DFT results

| Formula | Symmetry | Case | Functional | Remark | Result | experiment |
|---|---|---|---|---|---|---|
| Ta4Co2C | Fd-3m | - | DFT (PBE) | - | formation energy -0.39 eV/atom | - |
| hcp tantalum metal | - | - | revTPSS | - | volume 18.2 Å³/atom | Ta (P-421m): volume = 18.34 Å³/atom (diffraction) |
| RuNiSi4 | R-3m | - | PET-OMat-S (machine-learned potential) | - | volume 14.3 Å³/atom | - |
| zirconium orthosilicate (ZrSiO4) | P-4m2 | pressurized to 5 GPa | DFT (PBEsol) | doubtful | lattice constant a 3.308 Å; lattice constant c 5.332 Å; mean distance to the nearest neighbour 1.883 Å; mean distance from the Zr site to its 4 nearest neighbours 1.947 Å | - |